| compound | space group | system | theory | remark | result | experimental value |
|---|---|---|---|---|---|---|
| K2CuGaF6 (potassium copper gallium fluoride) | C2/m | - | DFT-r2SCAN | - | volume 18.0 Å³/atom | - |
| ScPdAs (scandium palladium arsenide) | F-43m | - | vdW-DF-cx | - | bulk modulus 110 GPa | - |
| La2SeS3 | Imm2 | - | DFT-r2SCAN | - | hole mass (harmonic mean over directions) 0.698 m_e; highest zone-centre vibration of the computed cell 397.1 cm⁻¹; energy of mixing from LaSe2 and LaS2 in the Immm structure -16.40 meV/atom | - |
| CaLaAsTe | R3m | at the lattice parameters of CaLaAsSe | DFT-HSE06 | - | calculated band gap 1.01 eV | - |
| Ba3Ca3Bi2SbH3 | R32 | - | DFT (LDA) | - | hole mass (harmonic mean over directions) 0.670 m_e; shear modulus (Hill average) 18.01 GPa; Young's modulus (Hill average) 46.78 GPa; highest zone-centre vibration of the computed cell 880.0 cm⁻¹; energy of mixing from BaCaBiH and BaCaSbH in the P-6m2 structure 0.461 meV/atom; Poisson's ratio (Hill average) 0.298 | - |
| Cd5HgS4Te2 | P1 | - | Stillinger-Weber (force field) | without LO-TO splitting | highest zone-center phonon 365 cm-1 | - |
| chalcopyrite CuAlSe2 | I-42d | - | DFT (LDA) | - | volume 20.7 Å³/atom | volume 21.54 Å³/atom (diffraction) |
| CdSe (cadmium selenide) | P4_2/mnm | under +3.6% shear between [110] and [001] | bond-order (force field) | without LO-TO splitting | highest zone-center phonon 242 cm-1 | - |